Simulation summary

AlBN2 in P-4m2, -1% biaxial strain in the (110) plane
functional: PBEsol
bulk modulus B: 279 GPa

L12 Pt<sub>3</sub>Lu
functional: PBEsol
remark: doubtful
avg. Fermi velocity v<sub>F</sub>: 3.967 10⁵ m/s

NaN3 in R-3m, at 3 GPa
functional: PBEsol
average volume per atom: 13.2 Å³/atom

B1 cesium chloride
functional: WC
theoretical energy band gap: 5.01 eV
observed: CsCl (CsCl type, Pm-3m): band gap 8.3 eV (mostly low-temperature values)

ruthenium diselenide in Pa-3, no. 205, at a pressure of 6 GPa
functional: PBEsol
lattice parameter a: 5.852 angstrom
ρ<sub>calc</sub>: 8.584 g/cm3
mean nearest-neighbour distance: 2.433 angstrom
shortest bond length from Ru to its first coordination sphere: 2.433 angstrom
first-shell Ru bond distance (max.): 2.433 angstrom
volume change: -3.354 %
observed: RuSe2 (C2 (pyrite type), Pa-3) at ambient pressure: a = 5.93 Å (diffraction); RuSe2 (pyrite, Pa-3) at ambient pressure: density 8.25 g/cm³

rocksalt titanium monocarbide
functional: PBEsol
max. Γ phonon freq. (computed cell): 600.3 cm-1
VRH Poisson's ratio: 0.212
longitudinal acoustic velocity (polycrystalline average): 10.18 km/s
speed of sound (shear waves, polycrystal): 6.157 km/s
Debye temperature derived from elastic moduli: 943.5 K
observed: Poisson's ratio 0.19, longitudinal speed of sound 10.03 km/s (298 K), transverse speed of sound 6.1 km/s (ceramic, 96% dense, pulse-echo ultrasonic), Debye temperature 916 K (single crystal)

AgLiCl<sub>2</sub> in P4/mmm, no. 123
functional: PBE
average volume per atom: 20.5 Å³/atom

YHg in Pm-3m
functional: PET-OMAD-S (machine-learned potential)
modulus of rigidity (Hill average): 26.66 GPa
Young's modulus (Voigt–Reuss–Hill average): 70.63 GPa
C11: 90.44 GPa
C12: 55.45 GPa
C44: 35.36 GPa
max. Γ phonon freq. (computed cell): 146.8 cm-1

LuRbS<sub>2</sub> in R-3m, no. 166, lattice parameters set to KLuS<sub>2</sub> values
functional: PBEsol
mean nearest-neighbour distance: 2.788 angstrom
mean distance d<sub>avg</sub> of the 6 nearest atoms from the Rb site: 3.160 angstrom

rhombohedral LaAlO3 in R-3c, -0.5% biaxial strain in the (0001) plane
functional: PBE+D3(BJ)
average volume per atom: 10.9 Å³/atom
observed: unstrained LaAlO3 (R-3c): volume 10.85 Å³/atom (diffraction)

face-centered cubic platinum, (001) biaxial strain, ε = +2.4%
functional: PBEsol
phonon contribution to the basal-plane electrical resistivity at 300 K: 9.314 micro-ohm cm
c-axis electron-phonon resistivity at 300 K: 9.695 micro-ohm cm
e-ph coupling constant: 0.641
average distance an electron travels between collisions at 300 K: 5.196 nm
observed: unstrained Pt (Fm-3m): resistivity 10.6 μΩ cm (wire), resistivity 10.6 μΩ cm (bulk), electron–phonon coupling constant 0.6 (empirical, from tunnelling, Tc and specific heat)

InAlAg<sub>2</sub>Te<sub>4</sub> in I-4, no. 82
functional: optB88-vdW
harmonic average of the effective mass of holes over crystal directions: 0.166 mₑ
ΔH<sub>mix</sub> relative to AgInTe<sub>2</sub> (I-42d) and AgAlTe<sub>2</sub> (I-42d): 0.090 meV per atom

boron nitride in F-43m, no. 216, (110) biaxial strain, ε = +3%
functional: PBEsol
theoretical energy band gap: 3.99 eV
observed: unstrained BN (cubic, F-43m): band gap 6.5 eV

rutile germanium oxide, (001) biaxial strain, ε = -0.5%
functional: r2SCAN
average volume per atom: 9.3 Å³/atom
observed: unstrained GeO2 (P42/mnm): volume 9.26 Å³/atom (diffraction)

cubic cadmium telluride
functional: PBEsol
lattice parameter a: 6.493 angstrom
ρ<sub>calc</sub>: 5.825 g/cm3
mean nearest-neighbour distance: 2.811 angstrom
average nearest-neighbor distance around Te (CN = 4): 2.811 angstrom
observed: a = 6.481 Å, density 5.854 g/cm³ (single crystal, 293 K)

Na3As-type sodium antimonide, +2% (0001) biaxial strain, out-of-plane dimension fixed
functional: PBE+D3(BJ)
conduction-band effective mass: 0.06 mₑ

NaH in Fm-3m
functional: PBE
average volume per atom: 14.1 Å³/atom
observed: volume 14.53 Å³/atom (diffraction)

Ti<sub>2</sub>ZrHfN<sub>4</sub> in I-4m2, no. 119
functional: PET-MAD-S 1.6 (machine-learned potential)
remark: without LO-TO splitting
highest optical phonon frequency at Γ: 546 cm-1

tetragonal CrB in I41/amd
functional: PBE
density of states within about 0.2 eV of the Fermi energy: 0.547 states/eV per atom

Al<sub>2</sub>W<sub>3</sub>HfC<sub>2</sub> in P3m1, no. 156
functional: r2SCAN
density of states within about 0.2 eV of the Fermi energy: 0.356 states/eV per atom
modulus of rigidity (Hill average): 125.0 GPa
Young's modulus (Voigt–Reuss–Hill average): 311.4 GPa
C11: 344.1 GPa
C12: 101.8 GPa
C13: 151.6 GPa

Mg<sub>2</sub>SrN<sub>2</sub> in P-3m1, no. 164
functional: HSE06@PBE
theoretical energy band gap: 2.96 eV

ZnCa<sub>2</sub>N<sub>2</sub> in I4/mmm, no. 139, at a pressure of 4 GPa
functional: PBEsol
theoretical lowest direct band-gap energy E<sub>dir</sub>: 1.074 eV
observed: ZnCa2N2 (crystalline ZnCa2N2, I4/mmm) at ambient pressure: smallest direct gap 1.9 eV (powder)

Rh<sub>2</sub>SrP<sub>2</sub> in I4/mmm, no. 139
functional: PBEsol
formation energy from the elements: -0.99 eV atom⁻¹

tetragonal diplatinum silicide, (001) biaxial strain, ε = +1%
functional: PBEsol
basal-plane ρλ: 16.97 10⁻¹⁶ Ω m²
c-axis resistivity scaling figure of merit (ρ<sub>0λ</sub>): 6.306 10⁻¹⁶ Ω m²
E<sub>strain</sub>: 3.335 meV per atom
average in-plane normal stress (+ tensile, − compressive): 3.209 GPa

gahnite (zinc aluminate), at a pressure of 12 GPa
functional: PBEsol
softest optical mode frequency at q = 0 (negative if unstable): 198.0 cm-1
average κ<sub>L</sub> at 300 K: 37.77 W/(m·K)
isotopically pure lattice thermal conductivity κ<sub>pure</sub> at 300 K, averaged over x, y and z: 39.09 W/(m·K)
observed: ZnAl2O4 (Fd-3m) at ambient pressure: thermal conductivity 27.3 W/(m K) (ceramic, 97.0% dense, xenon flash)

cubic boron arsenide
functional: HSE06@PBE
theoretical energy band gap: 1.82 eV
observed: band gap 1.81 eV (cubic)

NaAs3 in R-3m
functional: r2SCAN
theoretical energy band gap: 0.32 eV

ordered In<sub>0.5</sub>Al<sub>0.5</sub>P in P3m1, no. 156, (0001) biaxial strain, ε = -1.6%
functional: GLLB-SC
conduction-band effective mass: 0.37 mₑ

Li2CuGe in F-43m
functional: MS2
density of states within about 0.2 eV of the Fermi energy: 0.252 states/eV per atom
avg. Fermi velocity v<sub>F</sub>: 9.605 10⁵ m/s

IrCu in P4/mmm, no. 123
functional: PBE
c-axis resistivity scaling figure of merit (ρ<sub>0λ</sub>): 5.294 10⁻¹⁶ Ω m²

SnRu<sub>2</sub>Lu in Fm-3m, no. 225
functional: PBEsol
ρ<sub>calc</sub>: 12.21 g/cm3
mean nearest-neighbour distance: 2.798 angstrom
lattice parameter a: 6.461 angstrom
mean distance d<sub>avg</sub> of the 8 nearest atoms from the Ru site: 2.798 angstrom

RuIr in P4/mmm, on the lattice of NbIr
functional: PBEsol
C33: 384.5 GPa
C44: 188.1 GPa
intraband plasma frequency ω<sub>p</sub> (isotropic average): 8.903 eV
free-carrier plasma energy in the ab plane: 9.056 eV
Drude plasma frequency for light polarized along c: 8.589 eV
direction-averaged resistivity scaling figure of merit (ρ<sub>0λ</sub>): 4.179 10⁻¹⁶ Ω m²